Calculated properties

Calculations on a neutral Pt-on-Si antisite (Pt_{Si}) in HfPtSi (space group Pnma, orthorhombic) (24-atom cell, from the pure elements) with PET-MAD-S 1.6+D3(BJ) (machine-learned potential) yield a defect formation energy of 0.71 eV.
Calculations on a neutral Al-on-Ga antisite in GaAlSb2 (space group R3m) (28-atom cell) with PBE0 yield a theoretical widest gap in the density of states around EF of 1.893 eV and a theoretical electronic gap between occupied and empty levels of 1.893 eV.
Calculations on the (0001) facet of Al3Cu2 (space group P-3m1, trigonal) (10.1 Å film) with DFT (PBE) yield a mean nearest-neighbour distance of 2.507 Å, a slab thickness between the outermost nuclei of 8.560 Å and a shortest interatomic distance d_min of 2.484 Å.
Calculations on a neutral Te monovacancy (V_{Te}) (site 3 of 3) in Hg4SeTe3 (space group R3m, rhombohedral) (32-atom cell, from the pure elements) with DFT (PBE) yield a defect formation energy of 1.73 eV.
Calculations on Al6As2PSb3 (space group Pmm2) with PET-OMat-S (machine-learned potential) yield a mean atomic volume of 26.2 Å³/atom.
Calculations on Bi on the Te site (Bi_{Te}) (site 2 of 3) in MoSeTe3W (space group P-3m1, trigonal) (1 in 18) with optB88-vdW (remark: doubtful: it includes the strain energy of another functional's geometry) yield a substitutional energy of 1.46 eV.
With PET-MAD-S 1.6 (machine-learned potential), we obtain for the (010) facet of HfRu4Si4Sr (space group C2/m, monoclinic) (4.1 Å film) a specific surface energy of 2.04 J/m^2.
With DFT (PBEsol), we obtain for the (110) surface of V2MnCo (space group P4/mmm) (6.1 Å film) a mean nearest-neighbour distance of 2.393 Å, a slab thickness between the outermost nuclei of 4.112 Å and a shortest interatomic distance d_min of 2.330 Å.
With DFT (PBEsol), we obtain for a neutral Au monovacancy (V_{Au}) (next to 7 In and 1 Sb) in Au2In3Sb (space group R3m, rhombohedral) (under +2% of biaxial strain in the (0001) plane (on the ordered crystal's own axes), 24-atom cell, from the pure elements) a defect formation energy of 1.01 eV.
Calculations on the (11-20) surface of TaMoCN (space group P3m1) (8.8 Å film) with DFT-LDA yield an electron work function of 4.27 eV.
With rigid-ion Morse (force field), we obtain for GeMgO3 (space group C2/m, monoclinic) a mean atomic volume of 11.1 Å³/atom. Experiment gives GeMgO3 (C2/c) a volume of 10.88 Å³/atom (293 K, diffraction).
Calculations on chalcopyrite ZnSnP2 (space group I-42d) with HSE06@PBE yield a theoretical bandgap energy of 1.66 eV. Experiment gives it a band gap of 1.66 eV (298 K, direct).
With r2SCAN meta-GGA, we obtain for InN2Sc (space group P2/m, monoclinic) (remark: doubtful) an orientationally averaged effective hole mass (harmonic average) of 0.617 m_e.
Calculations on the (10-10) surface of CoNi (space group R-3m) (3.5 Å film) with AM05 (remark: doubtful: it includes the strain energy of another functional's geometry) yield a specific surface energy of 3.23 J/m^2.
With DFT (PBE), we obtain for the (110) facet of zincblende SZn (space group F-43m, cubic) (11.6 Å film) an electron affinity χ of 3.78 eV. Experimentally, the (110) surface of SZn (F-43m) has an electron affinity of 3.8 eV ((110) face, photoemission ionisation energy minus band gap).
With PET-OMat-S (machine-learned potential), we obtain for the (11-20) surface of In2AsSb (space group R3m) (8.9 Å film) a specific surface energy of 0.36 J/m^2.